Calculated properties

Calculations on vacancy-ordered double perovskite Cs2TeCl6 (Fm-3m) with HSE06@PBE yield a calculated lowest direct band-gap energy E_dir of 3.637 eV.
Calculations on Al1 In1 Sb2 (R3m) with GGA-PBE yield a calculated lowest direct band-gap energy E_dir of 0.459 eV.
In the lab, bulk YNbO4 (C2/c) shows a band gap of 4.1 eV. Calculations on the (001) surface of YNbO4 (P2/c) (7.9 Å film) with GGA-PBE yield a calculated lowest direct band-gap energy E_dir of 3.672 eV.
Calculations on the (11-20) surface of Ga4P2AsSb (R3m) (10.2 Å film) with r²SCAN yield a calculated lowest direct band-gap energy E_dir of 1.121 eV.
Calculations on the (11-20) face of Cs1 F2 Na1 (R-3m) (thickness t = 9.5 Å) with HSEsol yield a calculated lowest direct band-gap energy E_dir of 5.998 eV.
With optB88-vdW, we obtain for a sheet of W2S3Se (Cm) (1 layer) a calculated lowest direct band-gap energy E_dir of 1.762 eV.
Calculations on the (11-20) face of Al1 As1 B1 N1 (R3m) (thickness t = 9.8 Å) with HSE06@PBE yield a calculated lowest direct band-gap energy E_dir of 1.643 eV.
As measured, bulk SnS2 (P-3m1) has a smallest direct gap of 2.88 eV (optical measurement). Calculations on a free-standing 2D crystal of 4H-SnS2 (thickness of 2 layers) with HSE06+D3(BJ) yield a calculated lowest direct band-gap energy E_dir of 2.512 eV.
Calculations on the (11-20) face of F6 Ge1 K1 Rb1 (P3m1) (thickness t = 8.8 Å) with HSE06@PBE yield a calculated lowest direct band-gap energy E_dir of 7.531 eV.
Calculations on the (11-20) face of Si3 Sn1 (R3m) (film thickness: 12.2 Å, termination: H) with HSEsol yield a calculated lowest direct band-gap energy E_dir of 1.408 eV.
Calculations on a free-standing 2D crystal of Mg1 Sb1 Se3 (R-3) (1L) with PBE+D3(BJ) yield a calculated lowest direct band-gap energy E_dir of 1.172 eV.
Measurements on GeO2 (P3221) find a band gap of 6.6 eV (hexagonal, quartz type). Calculations on quartz-type GeO2 with PBE+D3(BJ) yield a calculated lowest direct band-gap energy E_dir of 3.305 eV.
Calculations on the (010) surface of InAlPAs (Pm) (18.4 Å film) with PBE0@PBE yield a calculated lowest direct band-gap energy E_dir of 2.610 eV.
With HSE06@PBE, we obtain for a free-standing 2D crystal of Ga1 In3 Se3 Te1 (Cm) (thickness of 2 layers) a calculated lowest direct band-gap energy E_dir of 1.674 eV.
Experimentally, bulk CdS (sphalerite, F-43m) has a band gap of 2.42 eV (298 K). With PW91, we obtain for the (110) face of zinc-blende CdS (F-43m) (thickness t = 12.4 Å) a calculated lowest direct band-gap energy E_dir of 1.575 eV.
Calculations on Mg1 O2 Pb1 (P4/nmm) with GGA-PBE yield a calculated lowest direct band-gap energy E_dir of 1.892 eV.
Calculations on the (10-10) face of S1 Se1 Zn2 (P63mc) (thickness t = 10.3 Å) with HSEsol yield a calculated lowest direct band-gap energy E_dir of 2.337 eV.
Calculations on the (11-20) surface of MgZnSe2 (P3m1) (4.1 Å film) with AM05 yield a calculated lowest direct band-gap energy E_dir of 3.188 eV.
Experimentally, PbBr2 (Pnma) has an optical gap of 3.97 eV (8 K, polarized reflectance). Calculations on PbBr2 (Cmce) with r2SCAN+rVV10 yield a calculated lowest direct band-gap energy E_dir of 2.934 eV.
With HSE06@PBE, we obtain for the (11-20) face of Ca1 Pb1 S2 (R-3m) (thickness t = 8.1 Å) a calculated lowest direct band-gap energy E_dir of 2.551 eV.
Calculations on Al1 B1 N2 (P3m1) with HSE06@PBE yield a calculated lowest direct band-gap energy E_dir of 6.333 eV.
In experiments on bulk Lu2O3 (cubic, Ia-3), the band gap is 5.8 eV. With HSE06@PBE, we obtain for the (0001) face of A-type Lu2O3 (P-3m1) (thickness t = 5.7 Å) a calculated lowest direct band-gap energy E_dir of 5.608 eV.
Measurements on Mg1 O3 Zn2 (alloy, P63mc) find a band gap of 3.99 eV (film, optical transmission). Calculations on the (010) face of Mg1 O3 Zn2 (Imm2) (thickness t = 14.5 Å) with GGA-PBE yield a calculated lowest direct band-gap energy E_dir of 1.622 eV.
In the lab, InS (Pnnm) shows a smallest direct gap of 2.45 eV (single crystal, 290 K, electroreflectance). With HSEsol, we obtain for InS (P63/mmc) a calculated lowest direct band-gap energy E_dir of 1.576 eV.